Crystal & Symmetry & System & Theory & Bulk modulus [GPa] & experimental value \\
\hline
Al₅Nd₃Ni₂ & P4/mbm & - & r²SCAN & 80 & - \\
CaO₆V₃ & P2₁/c & - & r2SCAN+U & 169 & - \\
AsInSeZn & P4̄m2 & - & r2SCAN+rVV10 & 61 & - \\
Al₃Fe₄Ti₂ & P3̄m1 & - & r²SCAN & 159 & - \\
DyGa₄V₂ & I4/mmm & - & r²SCAN & 103 & - \\
NbS & P6̄m2 & - & r²SCAN & 189 & - \\
Ag₃Au₅ & Cmmm & - & r²SCAN & 134 & - \\
Cd₃Ti₄ & I4/mmm & - & r²SCAN & 95 & - \\
F₃Mg₃N & Pm3̄m & - & r²SCAN & 120 & - \\
Al₂O₇Sb₂Sr & R32 & - & r²SCAN & 65 & - \\
N₄ScTi₃ & Cmmm & - & r²SCAN & 274 & - \\
FeGe₄Mn₃ & R3 & - & r²SCAN & 91 & - \\
OSc₃Y & P2₁/c & - & r²SCAN & 68 & - \\
half-Heusler LiMgSb & - & - & r2SCAN+rVV10 & 41 & - \\
SbSe2 & Cmc21 & - & r2SCAN+rVV10 & 26 & - \\
Al₃IrZr₂ & R3̄m & - & r²SCAN & 155 & - \\
Al₂O₅V & C2/c & - & r2SCAN+U & 233 & - \\
ScTi2N & Cmmm & - & r²SCAN & 126 & - \\
Pd₃Se₂ & R32 & - & r²SCAN & 98 & - \\
cubic perovskite RbPbCl3 & Pm-3m & - & r²SCAN & 24 & - \\
K2B2S7 & C2/c & - & r²SCAN & 20 & - \\
CdS₃Si & Pc & - & r²SCAN & 22 & - \\
BeP₂Si & I4̄2d & - & r²SCAN & 100 & - \\
Li4B2O5 & Pca21 & - & r2SCAN+rVV10 & 40 & - \\
BaO₆SiTe & P312 & - & r²SCAN & 117 & - \\
bixbyite-type O₃Tl₂ & - & - & r²SCAN & 129 & bulk modulus 156 GPa (cubic bixbyite-type, 300 K, high-pressure angle-dispersive powder XRD) \\
Ge₂IrSc₂ & C2/m & - & r²SCAN & 120 & - \\
As₂CoO₆ & P3̄1m & - & r2SCAN+U & 169 & - \\
CoFeGeV & F4̄3m & - & r²SCAN & 216 & - \\
antipovite (Cu₅O₁₀P₂) & - & - & r2SCAN+U & 77 & - \\
BaN₂ & C2/c & - & r²SCAN & 56 & - \\
double perovskite La₂MgO₆Ti & - & no spin & r²SCAN & 158 & - \\